Calculated properties

compound & space group & measured & functional & theoretical band gap [eV] \\
\hline
Cd(ClO4)2 & Pa-3 & - & HSE06 & 5.3 \\
CsAs$_3$O$_6$ & P$\bar{1}$ & - & HSE06 & 5.1 \\
NiHf$_3$S$_6$ & P2$_1$/m & - & HSE06 with spin-orbit coupling & 1.1 \\
LiZn$_2$GaO$_4$ & Pmn2$_1$ & - & HSE06 & 3.7 \\
Zr2HTe & P4/nmm & - & r²SCAN+rVV10 & 0.0 \\
SrAl$_2$ThO$_6$ & P4/mmm & - & DD-RSH-CAM with spin-orbit coupling & 6.5 \\
NaSiBO$_4$ & Pca2$_1$ & - & HSE06 & 7.5 \\
CaNi$_4$Ga & Cmmm & - & r2SCAN & 0.0 \\
TlAuS2 & P4/mbm & - & HSE06 & 0.8 \\
K$_4$(O$_2$)$_3$ & C2 & - & HSE06 & 0.0 \\
ScTi$_3$Sn$_7$SbO$_{16}$ & C2/m & - & HSE06 & 1.9 \\
PdTiTa$_2$(PO$_4$)$_6$ & R3 & - & r²SCANh & 3.2 \\
Cd14SnSe16 & Cm & - & HSE06 & 1.2 \\
Cd$_{31}$ReTe$_{24}$Se$_8$ & Cmm2 & - & HSE06 & 0.9 \\
Ca$_3$Fe$_2$Hf$_2$SiO$_{12}$ & I4$_1$/acd & - & r²SCAN+U & 3.3 \\
LiGeSe$_2$ & P2$_1$/c & LiGeSe2 (P-1): band gap 2.08 eV (UV-visible-NIR diffuse reflectance) & r²SCAN+D4 & 1.7 \\
NaBa14GdNi16O32 & Pm & - & r²SCAN+U & 1.8 \\
Zn$_2$SbN$_3$ & Imm2 & Zn2SbN3 (alloy, P63mc): band gap 1.55 eV (film, 4.25 K, near-band-edge photoluminescence) & HSE06 & 1.0 \\
bixbyite-type V$_2$O$_3$ & - & V2O3 (phase not stated): band gap 0.66 eV (low-temperature insulating phase) & HSE06 & 2.2 \\
Y$_2$ReO$_6$ & P4$_2$/mnm & - & HSE06 & 1.6 \\
InZrF$_7$ & P2$_1$/c & - & HSE06 & 8.2 \\
MgAuScO$_3$ & R3m & - & HSE06 & 3.2 \\
CdPbI4 & I41/a, #88 & - & HSE06 & 3.1 \\
Na$_{15}$Mg$_4$Al$_7$Sn$_4$O$_{30}$ & P1 & - & HSE06 & 1.3 \\